DFT results

crystal	symmetry	case	theory	remark	result	measured
Ga3As2Sb	P3m1	biaxially strained by +1% in the (0001) plane	GGA-PBE	-	lattice constant a 4.223 Å; lattice constant c 20.39 Å; density 5.071 g/cm³; mean distance to the nearest neighbour 2.524 Å; shortest distance from Sb to its first shell of neighbours 2.629 Å; longest distance from Sb to its first shell of neighbours 2.692 Å	-
SbSI	Pnma	-	PBE+D3(BJ)	-	lattice constant a 8.430 Å; lattice constant b 4.057 Å; lattice constant c 10.09 Å; density 5.402 g/cm³; mean distance to the nearest neighbour 2.709 Å; shortest distance from I to its first shell of neighbours 3.120 Å	a = 8.52, b = 4.1, c = 10.13 Å (diffraction, on the paper's own axes), density = 5.33 g/cm³ (308 K, X-ray)
Te2SeO9	P-3m1	-	GGA-PBE	doubtful	lattice constant a 5.361 Å; lattice constant c 6.568 Å; mean distance to the nearest neighbour 1.868 Å	-
SiO2	P1	biaxially strained by -0.5% in the (001) plane	GGA-PBEsol	-	lattice constant a 4.925 Å; lattice constant b 7.096 Å; lattice constant c 7.165 Å; density 1.924 g/cm³; mean distance to the nearest neighbour 1.630 Å; shortest distance from Si to its first shell of neighbours 1.618 Å	unstrained SiO2 (α-tridymite, triclinic (pseudo-orthorhombic), P1): density = 2.281 g/cm³